When CsKCa2As2 (P4mm, No. 99) is calculated with PET-OMat-S (machine-learned potential), the average volume per atom is 36.1 Å3/atom.
We ran CHGNet 0.3.0+D3(BJ) (machine-learned potential) on Mo3Se4Te2 (P3m1, No. 156) (P = 4 GPa) and found that its average volume per atom is 20.3 Å3/atom.
We ran PET-OMAD-S (machine-learned potential) on Ba4AgAuO6 (Cmcm, No. 63) (P = 20 GPa) and found that its average volume per atom is 14.9 Å3/atom. In the lab, Ba4AgAuO6 (Cmcm) at ambient pressure shows a volume of 18.22 Å³/atom (diffraction).
When Ni2GaS3 (Cm, No. 8) (Cm ordering) is calculated with PET-OMat-S (machine-learned potential), the average volume per atom is 16.7 Å3/atom.
When PtN2O2 (R-3m, No. 166) (+2.4% uniaxial strain parallel to [1-100]) is calculated with MACE-MPA-0+D3(BJ) (machine-learned potential) (remark: doubtful: it relaxed to a cell whose proportions differ from the given one's by over 8%), the average volume per atom is 14.9 Å3/atom.
We ran optB88-vdW on L10 AuCu (P4/mmm, No. 123) and found that its average volume per atom is 15.1 Å3/atom. Measurements on it find a volume of 14.39 Å³/atom (diffraction).
We ran r2SCAN meta-GGA on MnFe3 (Pmma, No. 51) (+1.5% uniaxial strain parallel to [100]) and found that its average volume per atom is 12.5 Å3/atom.
When Mn2Fe3Ni2 (I4mm, No. 107) is calculated with MEAM (force field), the average volume per atom is 11.7 Å3/atom.